Computed values

Within r2SCAN, ordered Na₀.₅Li₀.₅Br (No. 123) is found to have a mean atomic volume of 23.8 Å^3/atom.
CoNiSi₂ (No. 31) was studied in r2SCAN, where its mean atomic volume equals 11.7 Å^3/atom.
Within revTPSS, Zr₃MnO (No. 221) is found to have a mean atomic volume of 17.2 Å^3/atom.
Within SevenNet-l3i5 (machine-learned potential), MgPtPdAl (F-43m) is found to have a mean atomic volume of 15.2 Å^3/atom.
InAl4N5 (R-3m) (-0.8% biaxial strain in the (0001) plane) was studied in PBEsol, where its mean atomic volume equals 9.0 Å^3/atom.
Within r2SCAN, FePt₄Ni₄ (No. 139) is found to have a mean atomic volume of 13.0 Å^3/atom.
Within r2SCAN, LaCoBN (P4/nmm) is found to have a mean atomic volume of 12.7 Å^3/atom.
Measurements on WO3 (P21/c) find a volume of 13.22 Å³/atom (diffraction). Within HSE06, WO₃ (No. 57) is found to have a mean atomic volume of 13.9 Å^3/atom.
MgCd₂SSe₂ (No. 156) was studied in LDA, where its mean atomic volume equals 20.2 Å^3/atom.
Hg2STe (P-4m2) (+1% biaxial strain in the (001) plane) was studied in r2SCAN+rVV10, where its mean atomic volume equals 30.3 Å^3/atom.
Within HSE06, La₃N₂S (No. 12) is found to have a mean atomic volume of 20.5 Å^3/atom.
AlAsSiSe (P3m1) was studied in PET-MAD-S 1.6+D3(BJ) (machine-learned potential), where its mean atomic volume equals 23.6 Å^3/atom.
Within r2SCAN, ordered Mg₀.₅Zn₀.₅O (No. 187) (+2% isotropic strain within the (101̄0) plane) is found to have a mean atomic volume of 11.3 Å^3/atom.
Ge2Si3 (R-3m) was studied in BEEF-vdW, where its mean atomic volume equals 21.7 Å^3/atom.
Sr₃CdIn₆O₁₂Te (No. 160) was studied in r2SCAN, where its mean atomic volume equals 22.3 Å^3/atom.
Within r2SCAN, ZnSc2O (R3m) is found to have a mean atomic volume of 15.4 Å^3/atom.
Within rev-vdW-DF2, ordered In₀.₅Ga₀.₂₅Al₀.₂₅Sb₀.₂₅As₀.₇₅ (No. 1) is found to have a mean atomic volume of 28.0 Å^3/atom.
ordered In₀.₈Ga₀.₂P₀.₄Sb₀.₆ (No. 160) (+1.6% isotropic strain within the (0001) plane) was studied in HSE06, where its mean atomic volume equals 30.7 Å^3/atom.
When WB2 (P6/mmm) is measured, the volume is 8.03 Å³/atom (diffraction). Within LDA, WB₂ (No. 166) is found to have a mean atomic volume of 9.3 Å^3/atom.
ordered Al₀.₅In₀.₅GaNAs (No. 6) (+1.5% isotropic strain within the (001) plane) was studied in PBEsol, where its mean atomic volume equals 17.5 Å^3/atom.
Within LDA, Cd₃HgZn₂S₆ (No. 156) is found to have a mean atomic volume of 22.0 Å^3/atom.
Within PBEsol, PtZnAg₂ (No. 187) is found to have a mean atomic volume of 15.4 Å^3/atom.
Within BEEF-vdW, Ba₃Au₂Zn₂As₄ (No. 164) (+3% strain applied along the [11̄00] axis) is found to have a mean atomic volume of 27.9 Å^3/atom.
LaZnCu₄ (No. 216) was studied in vdW-DF3-opt1, where its mean atomic volume equals 15.3 Å^3/atom.
Within PBEsol, Mg₂NCl (No. 194) is found to have a mean atomic volume of 13.8 Å^3/atom.
Within r2SCAN, BaSnF₆ (No. 166) is found to have a mean atomic volume of 15.1 Å^3/atom.
IrSnTe₄ (No. 12) (+1.5% strain applied along the [001] axis) was studied in HSE06, where its mean atomic volume equals 28.1 Å^3/atom.
Within PET-MAD-S 1.6 (machine-learned potential), Ga₄NAs₂P (No. 156) is found to have a mean atomic volume of 19.1 Å^3/atom.
Within PET-OMat-S (machine-learned potential), Zr₂V₂CN₃ (No. 65) is found to have a mean atomic volume of 10.9 Å^3/atom.
Pd₂P₄S₁₁O (No. 3) was studied in MACE-MPA-0 (machine-learned potential), where its mean atomic volume equals 22.1 Å^3/atom.
Within PBEsol, ordered Ga₀.₂₅Al₀.₇₅ (No. 12) is found to have a mean atomic volume of 16.4 Å^3/atom.
Mg₄HfSiO₈ (No. 216) was studied in WC, where its mean atomic volume equals 10.6 Å^3/atom.